First-principles data

When Au1 Sb2 Sn2 (C222, no. 21) (-0.75% uniaxial strain along [100]) is calculated with PET-OMat-S (machine-learned potential), the atomic volume is 26.7 A^3/atom. When C1 Ce1 Mo2 Si2 (P4/mmm, no. 123) (+0.5% biaxial strain in the (110) plane) is calculated with GGA-PBEsol, the atomic volume is 15.5 A^3/atom. When Mo1 Se4 Ta1 (P-6m2, no. 187) (-2.25% biaxial strain in the (0001) plane) is calculated with PBE+D3(BJ), the atomic volume is 19.8 A^3/atom. When CdZnSeTe (R3m) is calculated with Stillinger-Weber (force field), the atomic volume is 28.1 A^3/atom. When Nd1 Pd2 Si2 (I4/mmm, no. 139) (+0.8% biaxial strain in the (001) plane) is calculated with GGA-PBEsol, the atomic volume is 17.3 A^3/atom. When Cr2 Li1 Na3 O6 (C2/m, no. 12) is calculated with PBE+U, the atomic volume is 10.4 A^3/atom. We ran r²SCAN+rVV10 on rock-salt TiN (Fm-3m, no. 225) and found that its atomic volume is 9.5 A^3/atom. When it is measured, the volume is 9.51 Å³/atom (diffraction). We ran GGA-PBEsol on C3 Ta2 Zr1 (C2/m, no. 12) (+2.25% biaxial strain in the (001) plane) and found that its atomic volume is 11.8 A^3/atom.